- RuNi (P4/mmm), +1.5% uniaxial strain along [100]: DFT (LDA) (remark: without LO-TO splitting) highest-frequency Γ mode without LO–TO splitting 248 1/cm
- cubic Al3In (Pm-3m), +0.75% equibiaxial strain in (111): DFT (LDA) (remark: without LO-TO splitting) highest-frequency Γ mode without LO–TO splitting 250 1/cm
- AsSb3Se3Te3 (R3m): SevenNet-0+D3(BJ) (machine-learned potential) (remark: without LO-TO splitting) highest-frequency Γ mode without LO–TO splitting 193 1/cm
- SiGe (Cm): DFT-PBE (remark: without LO-TO splitting) highest-frequency Γ mode without LO–TO splitting 465 1/cm [expt.: Si0.5Ge0.5 (diamond-type random alloy, Fd-3m): highest zone-centre phonon 490 cm⁻¹ (film, 300 K, Raman scattering)]
- Ba2SrZr3O9 (P4/mmm): DFT-PBE (remark: without LO-TO splitting) highest-frequency Γ mode without LO–TO splitting 740 1/cm
- fluorite-type Al2Cu, under biaxial strain of +3% in the (001) plane, other dimensions fixed: DFT-PBEsol (remark: without LO-TO splitting) highest-frequency Γ mode without LO–TO splitting 280 1/cm
- Cs2NaInF6 (Fm-3m): PET-MAD-S 1.6 (machine-learned potential) (remark: without LO-TO splitting) highest-frequency Γ mode without LO–TO splitting 473 1/cm
- InBAlN3 (P3m1): PET-OMat-S (machine-learned potential) (remark: without LO-TO splitting) highest-frequency Γ mode without LO–TO splitting 1159 1/cm
- orthorhombic TiWAl4 (Amm2): MACE-MPA-0 (machine-learned potential) (remark: without LO-TO splitting) highest-frequency Γ mode without LO–TO splitting 342 1/cm
- hexagonal SbAgSn2Bi2 (P-6m2): PET-OMat-S (machine-learned potential) (remark: without LO-TO splitting) highest-frequency Γ mode without LO–TO splitting 107 1/cm
- tetragonal HfZrO4 (hafnium zirconate) (P-4m2): SevenNet-0 (machine-learned potential) (remark: without LO-TO splitting) highest-frequency Γ mode without LO–TO splitting 630 1/cm
- FeSe (iron monoselenide), isolated sheet: MACE-MPA-0 (machine-learned potential) (remark: without LO-TO splitting) highest-frequency Γ mode without LO–TO splitting 278 1/cm
- rock salt lanthanum monoselenide: MS2 (remark: without LO-TO splitting) highest-frequency Γ mode without LO–TO splitting 184 1/cm
- hexagonal TiSiC2 (P63mc): MACE-MPA-0 (machine-learned potential) (remark: without LO-TO splitting) highest-frequency Γ mode without LO–TO splitting 634 1/cm
- rhombohedral Cd2SSe (R3m), -3% equibiaxial strain in (0001): SevenNet-l3i5+D3(BJ) (machine-learned potential) (remark: without LO-TO splitting) highest-frequency Γ mode without LO–TO splitting 274 1/cm
- orthorhombic SnSi3 (Fmm2), strained +1.8% in shear between [100] and [001]: PET-MAD-S 1.6 (machine-learned potential) (remark: without LO-TO splitting) highest-frequency Γ mode without LO–TO splitting 463 1/cm
- sulvanite-type copper niobium sulfide, in the Cu3VS4 lattice: DFT-PBE (remark: without LO-TO splitting) highest-frequency Γ mode without LO–TO splitting 423 1/cm [expt.: unstrained Cu3NbS4 (P-43m): highest zone-centre phonon 440 cm⁻¹ (infrared reflectivity)]
- cubic Mo3Ni (Pm-3m): DFT-PBEsol (remark: without LO-TO splitting) highest-frequency Γ mode without LO–TO splitting 269 1/cm
- hcp Ru (P63/mmc): PET-OMat-S (machine-learned potential) (remark: without LO-TO splitting) highest-frequency Γ mode without LO–TO splitting 246 1/cm
- zinc-blende AlAs (F-43m): DFT (LDA) (remark: without LO-TO splitting) highest-frequency Γ mode without LO–TO splitting 360 1/cm [expt.: highest zone-centre phonon 363 cm⁻¹ (zinc blende, Raman)]
- orthorhombic ThVB4 (Cmmm): DFT-PBEsol (remark: without LO-TO splitting) highest-frequency Γ mode without LO–TO splitting 909 1/cm
- CoNiAs2 (P-3m1), -2.4% uniaxial strain along [11-20], other dimensions held: PET-MAD-S 1.6 (machine-learned potential) (remark: without LO-TO splitting) highest-frequency Γ mode without LO–TO splitting 317 1/cm
- rhombohedral MgZnO2 (R3m), -0.75% equibiaxial strain in (10-10): PET-OMAD-S (machine-learned potential) (remark: without LO-TO splitting) highest-frequency Γ mode without LO–TO splitting 541 1/cm
- tetragonal CsScF4 (I-4m2): SevenNet-l3i5 (machine-learned potential) (remark: without LO-TO splitting) highest-frequency Γ mode without LO–TO splitting 562 1/cm